Computed values

Formula & Symmetry & Case & Method & Remark & Computed band gap [eV] & lab value \\
\hline
La3Pd2Sn4 & No. 12 & - & OFR2 & - & 0.00 & - \\
TiRh3 & Pm-3m & (111) surface, 6.6 Å film & HSEsol & - & 0.00 & bulk TiRh3 (Pm-3m): band gap 0 eV (a metal, no gap) \\
Ca2Ru3O8 & No. 12 & (110)-oriented surface, 9.9 Å slab & HSE06 & doubtful & 1.31 & - \\
MgAl2S4 & I-42m & - & HSE06 & - & 4.07 & MgAl2S4 (Pnma): optical gap 4.33 eV (at 13 K, by optical absorption, on a single crystal) \\
In4GaScN6 & Pmm2 & - & PBEsol & - & 0.50 & - \\
PdCu2 & No. 139 & (001)-oriented surface, 17.8 Å slab & PBEsol & - & 0.00 & - \\
GaTeSiAs & No. 156 & isolated sheet, 4 layers thick & HSE06+D3 & doubtful & 0.70 & - \\
pyrochlore Sc2Si2O7 & No. 227 & - & r2SCAN0 & - & 6.81 & - \\
Tl2LiAgBr2Cl2 & No. 25 & - & B3PW91 & - & 3.37 & - \\
HfIrAl2 & No. 63 & (010)-oriented surface, 4.8 Å slab & r²SCAN & - & 0.00 & - \\
Ga2SiO5 & No. 63 & - & PBEsol & - & 3.23 & - \\
HfAg4Zn5 & No. 123 & - & HSE06 & - & 0.00 & - \\
Ag3Al7 & - & (110) surface slab, t_film ≈ 12 Å, surface ∥ parent {551}_cubic, outermost Al → In & HSE06 & - & 0.00 & - \\
MgCd7Ga & No. 42 & - & WC & - & 0.00 & - \\
MoVS3Se & Pm & - & rVV10 & - & 0.00 & - \\
Y2LuScO6 & No. 187 & (11-20)-oriented surface, 7.2 Å slab & HSEsol+SOC & - & 4.18 & - \\
PtNi5 & No. 164 & (10-10)-oriented surface, 6.6 Å slab & PBEsol & - & 0.00 & - \\
BaPb3 & R-3m & (0001) surface, 5.7 Å film & HSE12s & - & 0.00 & bulk BaPb3 (R-3m): band gap 0 eV (a metal, no gap) \\
Ti2Ru3Ga & No. 164 & (10-10)-oriented surface, 11.1 Å slab & MS-B86bl & - & 0.00 & - \\
Co4NiAg3 & No. 65 & - & HSE06 & - & 0.00 & - \\
La2Rh2Zn & No. 15 & (001)-oriented surface, 11.5 Å slab & HSE06 & - & 0.00 & - \\
PbSe & No. 71 & - & HSE06 & - & 0.79 & PbSe (Fm-3m): band gap 0.28 eV (300 K, direct) \\
YCuPb & P63mc & (10-10) surface, 11.8 Å film & r²SCAN & - & 0.00 & - \\
Ca2Ni & No. 2 & - & HSE12s+SOC & - & 0.00 & - \\